Q: What does HSE06@PBE give for the (100) surface of β-GaAlO3 [C2/m] (6.0 Å film)?
A: The calculated min. direct gap is 4.825 eV.
When GaAlO3 (alloy, R-3c) is measured, the band gap is 6.45 eV (film, XPS energy-loss onset).

Task: estimate the rev-vdW-DF2 result for a sheet of alpha-GeSe [Pnma] (1 layer).
Answer: calculated min. direct gap 1.129 eV
Experimentally, GeSe (Pnma) has a smallest direct gap of 1.52 eV (nanostructure, 4 layers, diffuse reflectance).

Task: estimate the PBEsol+D3(BJ) result for a nanosheet of tetragonal SrSbSe2F [P4/nmm] (1-layer) (remark: doubtful: the gap is so narrow that the bands may be crossed or inverted).
Answer: calculated min. direct gap 0.026 eV

Q: What does HSE06@PBE give for a sheet of B2O3 [R-3c] (4 layers)?
A: The calculated min. direct gap is 7.143 eV.

Q: What does LDA give for the (010) surface plane of orthorhombic K4HfCS6 [Imm2] (5.7 Å thin film)?
A: The calculated min. direct gap is 1.972 eV.

Task: estimate the PBEsol+D3 result for the (0001) surface of α-quartz SiO2 [P3221] (7.3 Å film).
Answer: calculated min. direct gap 3.678 eV
As measured, bulk SiO2 (P42/mnm) has an optical gap of 8.75 eV (single crystal, 290 K, optical absorption threshold).

Task: estimate the LDA result for the (010) surface plane of monoclinic ordered In0.25Al0.75N [Cm] (8.0 Å thin film).
Answer: calculated min. direct gap 1.598 eV

Task: estimate the PBE0@PBE result for a nanosheet of monoclinic ordered GaTe0.25Se0.75 [Cm] (1-layer).
Answer: calculated min. direct gap 3.133 eV

Q: What does PBEsol give for orthorhombic dicesium trisulfide [Cmc2_1]?
A: The calculated min. direct gap is 1.367 eV.

Q: What does HSE06@PBE give for the (001) surface of high-temperature clinoenstatite (MgSiO3) [C2/c] (9.9 Å film)?
A: The calculated min. direct gap is 4.907 eV.
In experiments on bulk MgSiO3 (enstatite, Pbca), the band gap is 8.8 eV (300 K, normal-incidence specular reflectance).

Task: estimate the r2SCAN+rVV10 result for orthorhombic lithium selenoindate.
Answer: calculated min. direct gap 2.032 eV
Experimentally, it has a band gap of 2.83 eV (300 K, UV-vis-NIR transmission).

Task: estimate the HSE06@PBE result for the (11-20) surface plane of trigonal Mg2ZnSTe2 [P3m1] (6.5 Å thin film).
Answer: calculated min. direct gap 2.858 eV